Computed values

Crystal, Space group, System, Functional, Remark, Result, experimental value
CaCd₂O₄Pb, P4/mmm, -, MACE-MPA-0 (machine-learned potential), -, lowest q = 0 optical phonon frequency ν_opt (minus sign if imaginary) -160.2 1/cm, -
B₂CdHfO₆, R3̄, -, AM05, -, calculated bandgap 4.0 eV, -
BeCo₂Ti, Fm3̄m, -, GGA-PBE, -, atomic volume 11 Å³/atom, -
Y3Ag2HgMg3, Amm2, -, r²SCAN+rVV10, doubtful: it includes the strain energy of another functional's geometry, enthalpy of formation -0.2 eV/atom, -
rutile VO2, P42/mnm, -, GGA-PBE, -, atomic volume 10 Å³/atom, volume 9.77 Å³/atom (diffraction)
NNb, Fm3̄m, lattice parameters set to HfN values, r²SCAN, -, DOS near E_F (about ±0.2 eV) 0.526 states/eV per atom, -
In₄SSe₃, P3m1, "under biaxial strain of +2% in the (0001) plane, other dimensions fixed", PBE+D4, -, calculated min. direct gap 0.156 eV, -
YNbO4, P2/c, -2% biaxial strain in the (010) plane, HSE06@PBE, -, calculated min. direct gap 5.743 eV, "YNbO4 (C2/c): optical gap 4.4 eV (at an unstated temperature, from Tauc plots of transmittance, on a single crystal)"